## La1 Na1 O6 Zr2 (space group P4/mmm, No. 123)
SevenNet-0 (machine-learned potential) results
volume per atom: 14.4 Å³/atom

## Ge1 O7 Si1 Y2 (space group Cm, No. 8), ε_[001] = +1%, uniaxial
GGA-PBEsol results
effective mass of electrons: 0.47 mₑ

## Sn5Si3 (space group Cm), +1.5% shear strain between [010] and [001]
PET-MAD-S 1.6 (machine-learned potential) results
ΔE vs. the undeformed cell: 0.594 meV/atom
shearing stress (τ): 0.429 GPa

## fluorite-type CoSi2 (space group Fm-3m, No. 225), -3% (001) biaxial strain, out-of-plane dimension fixed
r²SCAN results
mean nearest-neighbour distance: 2.255 Å
minimum first-shell distance around Co: 2.255 Å
longest Co–X distance (X = first-shell neighbor): 2.255 Å

## Mg1 Mn1 S2 (space group C2/m, No. 12)
GGA-PBE results
lattice parameter a: 6.317 Å
unit-cell edge length b: 3.648 Å
c-axis lattice parameter: 6.121 Å
density: 3.376 g/cm3
mean nearest-neighbour distance: 2.596 Å
angle β between the conventional lattice vectors a and c: 90.18 degrees

## C6 Si5 Ta1 (space group Pm, No. 6)
MACE-MPA-0 (machine-learned potential) results
G_Hill: 107.0 GPa
Young's modulus (Voigt–Reuss–Hill average): 270.9 GPa

## As2 Ga3 Sb1 (space group Imm2, No. 44)
GGA-PBEsol results
mean nearest-neighbour distance: 2.480 Å
lattice parameter a: 4.116 Å
unit-cell edge length b: 12.33 Å
c-axis lattice parameter: 5.801 Å
mean bond length between the Ga site and its 4 nearest neighbours: 2.518 Å

## Gd1 N1 (space group Fm-3m, No. 225)
r²SCAN results
volume per atom: 15.4 Å³/atom
expt.: volume 15.62 Å³/atom (diffraction)

## Al1 Ni1 Ru2 (space group Fm-3m, No. 225), at 4 GPa
GGA-PBEsol results
volume per atom: 12.4 Å³/atom

## Ca1 O1
r2SCANh+D4+SOC results
calculated bandgap: 5.07 eV
expt.: band gap 7.0 eV

## Al1 Se1 (space group C2/m, No. 12)
PBEsol+D3(BJ) results
calculated lowest direct bandgap: 1.956 eV

## Bi1 Sb3 Se3 Te3 (space group R3m, No. 160), ε_[100] = -1.6%, uniaxial
PET-MAD-S 1.6+D3(BJ) (machine-learned potential) results
volume per atom: 30.2 Å³/atom